Calculations on trigonal C₂NbSi [P3m1, #156] with DFT (LDA) yield a near-Fermi-level density of states (DOS, window half-width ≈ 0.2 eV) of 0.593 states/eV per atom and an average Fermi velocity of 3.043 10⁵ m/s. Calculations on GaAlN2 [Cm] with DFT (PBE) yield a hole effective mass (harmonic mean over directions) of 0.517 m₀. Calculations on tetragonal hafnium germanate (HfGeO₄) [P4̄m2, #115] with DFT (r2SCAN) (remark: doubtful: it includes the strain energy of another functional's geometry) yield an enthalpy of formation of -2.59 eV atom⁻¹. Calculations on orthorhombic Co₅FePt₆ [Cmmm, #65] (+1.5% (001) biaxial strain) with MACE-MPA-0 (machine-learned potential) yield an E_strain of 7.966 meV/atom and a ⟨σ_∥⟩ (tension positive) of 6.160 GPa. Calculations on monoclinic ordered Ge₀.₂₅Si₀.₇₅ [Cm, #8] (-2% (001) biaxial strain) with PET-OMAD-S (machine-learned potential) yield a mean atomic volume of 20.0 Å3/atom. With PET-OMat-S (machine-learned potential), we obtain for monoclinic PtS₄Ta [P2/m, #10] (remark: doubtful: it includes the strain energy of another functional's geometry) an enthalpy of formation of -0.57 eV atom⁻¹. Calculations on monoclinic rubidium tantalate (under uniaxial strain of +2.4% in the [010] direction) with HSE06@PBE yield a theoretical smallest valence-to-conduction band gap at the same k-point of 5.401 eV. Calculations on Ba2Ag2CTe [P-6m2] with r²SCAN+rVV10 (remark: doubtful: the gap is so narrow that the bands may be crossed or inverted) yield a theoretical energy gap of 0.13 eV. Calculations on monoclinic GeN₂OSi [Cm, #8] (under uniaxial strain of -1% in the [100] direction) with DFT (LDA) yield a theoretical smallest valence-to-conduction band gap at the same k-point of 3.408 eV. With DFT (r2SCAN), we obtain for low cristobalite (silica) (under uniaxial strain of +1.2% in the [100] direction) a mean atomic volume of 14.6 Å3/atom. In experiments on unstrained SiO2 (P41212), the volume is 14.40 Å³/atom (338 K, diffraction). With GW (G0W0@PBE), we obtain for tetragonal germania a theoretical smallest valence-to-conduction band gap at the same k-point of 4.227 eV. As measured, GeO2 (P42/mnm) has a band gap of 4.68 eV (rutile). With PBE+U, we obtain for tetragonal La₃Mn₂O₈Y [P4mm, #99] a cell parameter a of 4.110 Å and a cell length c of 12.19 Å.